Computed values

With PBE, we obtain for La2 Lu1 O6 Sc1 (Pm) (remark: doubtful) an a-axis length of 6.136 Å. With PBE, we obtain for Hf1 S8 Ti3 (P-4m2) a crystal density of 4.235 g/cc, a mean nearest-neighbour distance of 2.450 Å, an a-axis length of 4.268 Å, a c of 12.45 Å and a ⟨d<sub>NN</sub>⟩ (Ti site, 4-fold coordination) of 2.435 Å. Calculations on Cd1 S1 Se1 Zn1 (Pmc2<sub>1</sub>) (uniaxial strain ε = -1.2% along [010]) with PBEsol yield a calculated E<sub>g</sub>^dir of 0.984 eV. Measurements on Cd0.5Zn0.5S0.5Se0.5 (wurtzite, P63mc) find a band gap of 2.45 eV (film, 300 K, optical transmission). With EAM (force field), we obtain for hcp Mg (P6<sub>3</sub>/mmc) (uniaxial strain ε = +2.25% along [11-20]) a lowest zone-center optical phonon frequency (negative if imaginary) of 125.7 cm⁻¹. Calculations on Mn1 Na1 O5 Ta1 (C2/c) with PBE+U yield a formation energy per atom of -2.5 eV/atom. Calculations on Hf1 N4 Zr3 (P4/mmm) (-2.4% equibiaxial strain in (001)) with PET-MAD-S 1.6 (machine-learned potential) yield an atomic volume of 12 Å³/atom. Calculations on Nb1 O4 Sb1 (Cmmm) with PBEsol yield an a-axis length of 7.013 Å, a lattice parameter b of 7.127 Å, a c of 3.180 Å, a crystal density of 5.822 g/cc, a mean nearest-neighbour distance of 2.026 Å and a shortest distance between niobium and a neighbouring atom of 1.948 Å. When Nb1 O4 Sb1 (stibiocolumbite, Pna21) is measured, the density is 5.68 g/cm³. Calculations on Cl3 Li2 N3 Na1 Sc3 (Cm) ((010) biaxial strain, ε<sub>∥</sub> = +2.4%, ε<sub>⊥</sub> = 0) with optB88-vdW yield a calculated bandgap of 3.4 eV.